Simulation summary

| Formula | Symmetry | Case | Method | Remark | Result | lab value |
|---|---|---|---|---|---|---|
| iron monoselenide | - | two-dimensional (2D) nanosheet, uniaxial strain of -2% parallel to the shortest primitive vector | PBE | doubtful | mean density of states in a window of roughly ±0.2 eV centred on EF 0.734 states/eV per atom; strain energy 2.205 meV/atom; 2D uniaxial stress σ (positive in tension) -1.035 N/m | - |
| Ba3Si | P63/mcm, No. 193 | - | LDA | - | mean density of states in a window of roughly ±0.2 eV centred on EF 1.561 states/eV per atom | - |
| L21 Cu2NiSn | - | - | LDA | - | formation enthalpy 0.07 eV/atom | Cu2NiSn (alloy, Fm-3m): formation enthalpy -56.39 kJ/mol (298 K, tin solution drop calorimetry) |
| ordered Nb0.5Ta0.5C | R-3m, No. 166 | - | PET-OMAD-S (machine-learned potential) | - | wavenumber of the lowest-lying optical phonon at the Brillouin zone centre (negative if imaginary) 97.67 cm^-1 | - |
| titanium disilicide | Fm-3m, No. 225 | - | r2SCAN | - | wavenumber of the lowest-lying optical phonon at the Brillouin zone centre (negative if imaginary) 214.7 cm^-1 | - |
| ordered Ti1.5Zr0.5NbN3 | P3m1, No. 156 | at 4 GPa | r2SCAN | - | atomic volume 10.2 Å³/atom | - |
| SnSi2O6 | C222, No. 21 | - | AM05 | - | conduction-band effective mass 0.63 mₑ | - |
| ordered In0.5Ga0.25Al0.25As | Cm, No. 8 | using the In2GaAlP4 cell parameters | vdW-DF | - | calculated minimum direct band gap 1.043 eV | - |
| SbGaAs2 | R3m | - | PBEsol | - | atomic volume 28.7 Å³/atom | - |
| GeZrO4 | P-4m2, No. 115 | - | HSE06@PBE | - | calculated electronic band gap 2.50 eV | - |
| AlAgTe2 | P-421m, No. 113 | - | PET-OMat-S (machine-learned potential) | - | atomic volume 26.2 Å³/atom | AlAgTe2 (I-42d): volume 29.31 Å³/atom (diffraction) |
| ordered Cs1.5K1.5OBr | Fmmm, No. 69 | - | SevenNet-0+D3(BJ) (machine-learned potential) | - | isotropic shear modulus μ (Hill approximation) 11.94 GPa; modulus of elasticity (Hill average) 29.76 GPa | - |
| MnTa2O6 | P42/mnm | - | PBE | - | maximum local spin moment 4.761 μ_B | - |
| Mn3Fe3GaBi | P-6m2, No. 187 | ε = -3% along [0001], all other strain components zero | PBE | - | magnetic moment per atom 1.39 Bohr magnetons per atom | - |
| Ru2Rh | C2/c, No. 15 | +1.2% uniaxial strain parallel to [001] | r2SCAN | - | longest Ru bond length in the first coordination shell 2.713 Å; average lateral strain -0.353 % | - |
| ScGaO3 | R32, No. 155 | (0001) in-plane biaxial strain of -2.4% | SevenNet-l3i5 (machine-learned potential) | - | wavenumber of the lowest-lying optical phonon at the Brillouin zone centre (negative if imaginary) 162.6 cm^-1 | - |
| PrTiO2S | P4/mmm, No. 123 | - | PBE | not the ground state | mean density of states in a window of roughly ±0.2 eV centred on EF 1.562 states/eV per atom; spin polarization near EF 82.28 %; maximum local spin moment 2.192 μ_B | - |
| Ba2SrHf3O9 | P4/mmm | - | HSE06 | - | calculated electronic band gap 5.08 eV | - |
| ordered NiGe0.5Si0.5 | Pmc21, No. 26 | (001) in-plane biaxial strain of +1.2% | rev-vdW-DF2 | - | mean density of states in a window of roughly ±0.2 eV centred on EF 0.316 states/eV per atom; strain energy 1.349 meV/atom; average of the two in-plane principal stresses (tension taken as positive) 2.210 GPa | - |
| ordered WS1.5Se0.5 | P3m1, No. 156 | (0001) in-plane biaxial strain of +0.5% | PBE+D3(BJ) | - | unit-cell edge length a 3.200 Å; c-axis length 12.28 Å; density ρ 8.279 g/cm³; mean NN distance 2.433 Å; min. S–1NN distance 2.409 Å; longest S bond length in the first coordination shell 2.418 Å | - |
| Nb2S3Se | P3m1 | at 1.5 GPa | LDA | - | mean density of states in a window of roughly ±0.2 eV centred on EF 0.890 states/eV per atom | - |
| tungsten(IV) sulfide | - | two-dimensional (2D) nanosheet, +2% in-plane uniaxial strain perpendicular to the shortest lattice vector | PBEsol | - | calculated electronic band gap 1.84 eV | - |
| HfTiO4 | C2/m | +4.5% biaxial strain in the (001) plane, other dimensions held | r2SCAN | - | conduction-band effective mass 2.96 mₑ | - |
| zinc metasilicate | Cm, No. 8 | +1% uniaxial strain parallel to [001] | r2SCAN | - | calculated minimum direct band gap 1.700 eV | - |